crystal  symmetry  system  measured  functional  remark  volume [Å³ per atom]
orthorhombic Pt2Fe  Immm  -  -  MACE-MPA-0 (machine-learned potential)  -  14.7
triclinic In2YCsI5Br  P1  -  -  DFT (r2SCAN)  -  48.6
cubic InAgPdMg  F-43m  -  -  AM05  -  17.2
tetragonal Na2K2OSe  P4mm  -1.6% biaxial strain in the (100) plane  -  DFT (PBEsol)  -  21.7
rhombohedral PbSnAlNaO6  R3  -  -  hybrid DFT (HSE06)  -  11.6
monoclinic ordered PbSe0.25S0.5Te0.25  C2/m  -  -  r2SCAN+rVV10+SOC  -  28.5
Sc6Al2BO  Fm-3m  -  -  DFT (PBEsol)  -  17.8
tetragonal RbP3  I4/mcm  -  -  DFT (r2SCAN)  -  34.0
orthorhombic SnNi4Gd  Cmmm  -  -  PET-OMat-S (machine-learned potential)  -  15.4
ZnSbS3  C2/m  -  -  DFT (LDA)  -  21.9
cubic TlIrBe4  F-43m  -  -  DFT (r2SCAN)  -  11.1
triclinic ScBr2Cl  P1  -  -  HSE06+D3  -  30.4
rhombohedral ordered In0.5Ga0.5N  R3m  -1% biaxial strain in the (0001) plane  -  DFT (r2SCAN)  -  13.3
rhombohedral SnPb2Mg2S5  R3m  -2.4% uniaxial strain along [0001]  -  HISS  -  22.2
tetragonal ordered K0.75Rb0.25MgBi  I4mm  -  -  PET-MAD-S 1.6 (machine-learned potential)  -  34.1
rhombohedral Ga3B2NP4  R3m  -  -  DFT (LDA)  -  14.5
tetragonal HgCl  I4/mmm  -  volume = 27.35 Å³/atom (diffraction)  PET-OMAD-S+D3(BJ) (machine-learned potential)  -  25.1
4Hb-TaS2  -  -1% biaxial strain in the (0001) plane  unstrained TaS2 (Fmm2): volume = 35.06 Å³/atom (diffraction)  r2SCAN+D3(BJ)  -  18.8
cubic InNiAu  F-43m  -  -  PET-OMat-S (machine-learned potential)  -  19.8
orthorhombic SnCdCu2S2Te2  Fmm2  at 0.5 GPa  -  DFT (r2SCAN)  -  25.2
tetragonal Ca6LaSr3Ba2  I4mm  -  -  HSE12s  -  50.6
trigonal ordered Nb0.5Ta0.5Al5  P312  -  -  revTPSS  -  16.0
triclinic ordered Cs0.5K0.5SbS0.5Se1.5  P1  -0.75% biaxial strain in the (001) plane  -  DFT (PBEsol)  -  35.0
monoclinic ordered Ge0.5Si0.5SSe  C2  -  -  SCAN+rVV10  -  24.5
tetragonal Ni2PtPdGe2  P4mm  -  -  PET-OMat-S (machine-learned potential)  -  13.9
trigonal SnInBaH  P3m1  -  -  vdW-DF-C09  -  25.8
FeC2N2S2  C2/m  +1.5% uniaxial strain along [100]  unstrained FeC2N2S2 (C2/m): volume = 16.92 Å³/atom (10 K, diffraction)  rVV10  not the ground state  16.7
NaAg2GaCl6  R3  -  -  PET-OMat-S (machine-learned potential)  -  23.9
rhombohedral ordered AlSb0.75As0.25  R-3m  -  -  SOGGA  -  21.5
orthorhombic CuPtPS2  Cmc2_1  -  -  DFT (LDA)  -  16.0
rhombohedral Sc2PbGeO6  R3  -  -  MACE-MPA-0 (machine-learned potential)  -  12.7
cubic ordered Mg0.75Cd0.25Te  P-43m  -1% uniaxial strain along [111]  -  OFR2  -  33.0